Simulation summary

When cubic double perovskite MoCaBa2O6 is calculated with r²SCAN, the theoretical density is 5.70 g/cm3, the E_hull (compound itself excluded from the hull) is -47 meV atom⁻¹ and the cohesive energy (E_coh) is 5.82 eV/atom.
When the (100) face of Nd3Te2 (space group Pnma, #62) is calculated with r²SCAN, the E_surf is 0.7 J/m².
When NiTeO4 (space group P21/c) (start: r²SCAN) is calculated with G0W0@r2SCAN, the r2SCAN+G0W0 band gap is 2.23 eV, the spin-conserving Eg^dir (G0W0/r²SCAN) is 2.23 eV, the spin splitting of the conduction band edge (r2SCAN+G0W0) is 0.00 eV and the valence band edge spin splitting (G0W0 on r2SCAN) is 0.00 eV.
When the (100) face of Ti2GeO6 (space group P42/mnm, #136) is calculated with r²SCAN, the E_surf is 1.0 J/m².
When the (321) face of Zn4Mg8Sr (space group I4/mmm, #139) is calculated with r²SCAN, the E_surf is 0.8 J/m².
When NaTlO2 (space group R-3m) is calculated with r2SCAN+rVV10, the net magnetization is 0.0 μB/atom.
When AlGaSb2 (space group R3m, #160) is calculated with HSE06 with spin-orbit coupling, the ΔEg (smallest vertical gap minus band gap, HSE06 with SOC) is 0.00 eV and the Eg(HSE06) − Eg(HSE06+SOC) is 0.23 eV.
When Fe8Co2Si (space group C2/m) is calculated with r²SCAN (remark: 38% if the elements aren't told apart), the surface area fraction of the dominant form on the equilibrium crystal shape is 20 %.
We ran GGA-PBEsol on HgCa3N (space group Pm-3m, #221) and found that its theoretical density is 4.90 g/cm3, its E_hull (compound itself excluded from the hull) is 12 meV atom⁻¹ and its density of states at the Fermi level is 0.56 per eV per atom.
We ran HSE on GeV2O6 (space group P-1, #2) and found that its computed E_gap is 2.0 eV.
We ran r2SCAN, for its lowest face on NiBiSe (space group P213, #198) and found that its E_surf is 0.49 J/m² and its work function Φ is 4.39 eV.
When Nb24Hf8C31O (space group Pm-3m, #221) (without spin polarization) is calculated with r²SCAN, the ΔHf is -0.8 eV/atom.
We ran r²SCAN on CaAl2Si2-type Mg2BaAs2 (space group P-3m1, #164) and found that its ΔHf is -1.1 eV/atom.
When WLa6O12 (phase not stated) is measured, the formation enthalpy is -6412 kJ/mol. We ran r²SCAN on WLa6O12 (space group R-3, #148) and found that its ΔHf is -3.5 eV/atom.
As measured, CdSO4 (Pmn21) has a volume of 12.12 Å³/atom (diffraction). When α-cadmium sulfate is calculated with r2SCAN+rVV10, the V/N is 12 A^3/atom.
When In2SbP (space group I-42d, #122) is calculated with r2SCAN+rVV10, the shear modulus G is 28 GPa and the elastic modulus is 71 GPa.
Measurements on BaZrO3 (Pm-3m) find a band gap of 5.0 eV (perovskite, powder, optical spectroscopy). When cubic BaZrO3 (space group Pm-3m) is calculated with DD-RSH-CAM with spin-orbit coupling, the computed E_gap is 5.8 eV.
We ran RPBE on the (10-1) face of In5Cu2Ti4 (space group P2/m, #10) and found that its ΔE_O (RPBE) is -1.59 eV, its CO adsorption energy (RPBE) is -1.07 eV and its difference in adsorption energy (O minus CO) calculated with the RPBE functional is -0.53 eV.
We ran r²SCAN on V3AsN (space group Cmcm, #63) and found that its largest site-resolved magnetic moment is 0.93 μB, its μ_0M_s is 0.00 T, its absolute value of the spin polarization at EF is 0.00 % and its energy by which FM order is favored over the best competing order is -15 meV per magnetic atom.
We ran GGA-PBEsol on Y15Ag16SbSe32 (space group P1) and found that its shear modulus G is 25 GPa and its elastic modulus is 65 GPa.
We ran r²SCAN on HgPm4Se3 (space group I4/mmm, #139) (remark: 4f moments left out) and found that its net magnetization is 0.0 μB/atom.
When the (01-1) face of FeMn8Sr8Na7H48 (space group P1, #1) is calculated with r²SCAN (remark: may be polar), the E_surf is 0.4 J/m².
When the (10-11) surface of Ba3SrSb2O9 (space group P63/m) is calculated with r²SCAN (remark: perhaps lowered by a distortion), the E_surf is 1.0 J/m².
When Sc2GdN3 (space group P-3m1, #164) is calculated with r²SCAN, the ΔHf is -2.0 eV/atom.